Computed values

Mn₂Ge [P6₃/mmc], ε_[0001] = -3%, uniaxial | PBEsol | computed electronic band gap: 0.00 eV
HgK₄P₂ [R3̄m], ε_biax = +1% in the (112̄0) plane, all other strains zero | LDA | computed electronic band gap: 0.97 eV
VNO₂F₆ [Cmmm], external pressure of 2 GPa | rev-vdW-DF2 | computed electronic band gap: 3.03 eV
FrMnAs [P4/nmm] | HSE06 | computed electronic band gap: 0.38 eV
C₆H₁₄N₂ [P2₁/c], (001) plane strained biaxially by +0.75% | r2SCAN+D3(BJ)-ATM | computed electronic band gap: 4.89 eV
In₂MgSe₂Te₂ [C2] | SCAN | computed electronic band gap: 1.46 eV
Ga₃B₃As₄Sb₂ [P3m1], ε_biax = -3.6% in the (0001) plane, all other strains zero | PBEsol | computed electronic band gap: 0.00 eV
Zn3PrBi2 [P-3m1], +3.6% biaxial strain in the (0001) plane, other dimensions held | SOGGA | computed electronic band gap: 0.00 eV
WLa₆O₁₂ [R3̄] | r2SCAN0 | computed electronic band gap: 5.66 eV
CF₄ [Cmc2₁], external pressure of 1 GPa | r2SCANh | computed electronic band gap: 11.63 eV
In₂V₃TiB₂ [P3m1], at the lattice parameters of TiV₃In₂C₂ | HSE06 | computed electronic band gap: 0.00 eV
Zn₃MgSe₂Te₂ [Cmm2] | PBEsol | computed electronic band gap: 1.05 eV
Hf₂Mg₂SbAs [Cmcm], (001) plane strained biaxially by -0.5% | r2SCAN | computed electronic band gap: 0.00 eV
HgMn3Se3Te [P3m1], no spin | PBEsol+U | computed electronic band gap: 0.00 eV
Ag₃Ti₂ [I4/mmm], external pressure of 15 GPa | HSEsol | computed electronic band gap: 0.00 eV
hcp Co [P63/mmc] | HISS | computed electronic band gap: 0.00 eV [experiment: band gap 0 eV (a metal, no gap)]
Sc3YGaN5 [Imm2] | LDA | computed electronic band gap: 0.35 eV
Bi₃Ba₆Se₂ [I4/mmm] | BEEF-vdW | computed electronic band gap: 0.00 eV
hcp Ar [P6₃/mmc] | HSEsol | computed electronic band gap: 10.17 eV [experiment: Ar (fcc, Fm-3m): band gap 14.15 eV]
Ca₆STeSe₄ [C2/m] | HSE06 | computed electronic band gap: 2.84 eV
Sn₄Ag₅ [I4/mmm] | SCAN+rVV10 | computed electronic band gap: 0.00 eV
FeRh4ZnIn2 [P4/mmm] | HSE12 | computed electronic band gap: 0.00 eV
Hg₂Cd₂STe₃ [P3m1], ε_biax = +1% in the (0001) plane, all other strains zero | r2SCAN | computed electronic band gap: 0.00 eV
TaPd6Zn [P4/mmm], at 3 GPa | r2SCAN | computed electronic band gap: 0.00 eV
Pd₂Cs₄Te₃Se [Pm] | HSE06 | computed electronic band gap: 1.81 eV
GaCoFeRu [P4̄2m] | HSE03 | computed electronic band gap: 0.00 eV
C₄S₆ [P2₁/c], external pressure of 6 GPa | DSH | computed electronic band gap: 1.89 eV
AuGaSnSe4 [I-4] | LAK | computed electronic band gap: 1.10 eV
In₂Ni₄Au₃ [C2/m] | r2SCAN | computed electronic band gap: 0.00 eV
Al₂In₂PSb₃ [R3m] | PBEsol | computed electronic band gap: 0.00 eV
TaZrBa₂O₆ [Fm3̄m] | HSE06 | computed electronic band gap: 0.00 eV
Hg₂Sn₂S₃Te [R3m], at the lattice parameters of Pb₂Hg₂S₃Te | r2SCAN | computed electronic band gap: 0.22 eV